DFT results

La2Hf2Ta2N5 (space group R-3m) | r2SCAN meta-GGA | V/N: 13.9 Å³/atom
Cs3K3Pd2Pt (space group P-62m) | GGA-PBE | V/N: 39.8 Å³/atom
Li3NiF6 (space group C2/m) | r2SCAN+U | V/N: 10.0 Å³/atom
As2Se3 (space group C2/m) | r2SCAN+rVV10 | V/N: 24.2 Å³/atom [measured: volume = 23.13 Å³/atom (diffraction)]
LiNi2Si2 (space group I4/mmm) | r2SCAN meta-GGA | V/N: 13.4 Å³/atom
ordered Cs0.75Na0.25Sn (space group C2/c) | GGA-PBE | V/N: 53.4 Å³/atom
CsNbMo2S6 (space group P-6) | r2SCAN+rVV10 | V/N: 24.1 Å³/atom
HgCd2I6 (space group I-42m) | GGA-PBE | V/N: 60.2 Å³/atom
TaVSi (space group P4/nmm) | r2SCAN meta-GGA | V/N: 14.5 Å³/atom
spinel Na2MoO4 | HSE06 hybrid DFT | V/N: 13.6 Å³/atom [measured: volume = 13.50 Å³/atom (298 K, diffraction)]
ZnReF6 (space group P4/m) | r2SCAN meta-GGA | V/N: 14.9 Å³/atom
V3O7 (space group Cc) | r2SCAN+U | V/N: 10.1 Å³/atom
Cs4Na12Ba (space group P-6m2) | r2SCAN meta-GGA | V/N: 54.9 Å³/atom
CaWMoO7 (space group P1) | r2SCAN meta-GGA | V/N: 16.1 Å³/atom
BaNi5Si3 (space group Cmcm) | r2SCAN meta-GGA | V/N: 14.6 Å³/atom
Cs3Si5H (space group P6_3/mmc) | r2SCAN+rVV10 | V/N: 36.0 Å³/atom
CsBaCl3 (space group Pnma) | r2SCAN+rVV10 | V/N: 38.8 Å³/atom
Tl2CuRhBr6 (space group I4/m), NM calculation | r2SCAN+rVV10 | V/N: 26.3 Å³/atom
TlWCl6 (space group I-4m2) | r2SCAN meta-GGA | V/N: 30.0 Å³/atom
Tl2PtS2 (space group Cmc2_1) | r2SCAN+rVV10 | V/N: 24.4 Å³/atom
BiBr3 (space group Imma) | GGA-PBE | V/N: 53.1 Å³/atom [measured: BiBr3 (C2/m): volume = 36.37 Å³/atom (diffraction)]
Mg3SeO6 (space group R-3) | r2SCAN meta-GGA | V/N: 10.2 Å³/atom
Mn2CoNi (space group P4/mmm) | r2SCAN meta-GGA | V/N: 12.0 Å³/atom
Ba2Cu3O4Br2 (space group P4/mmm) | r2SCAN+rVV10 | V/N: 21.0 Å³/atom [measured: Ba2Cu3O4Br2 (I4/mmm): volume = 20.31 Å³/atom (diffraction)]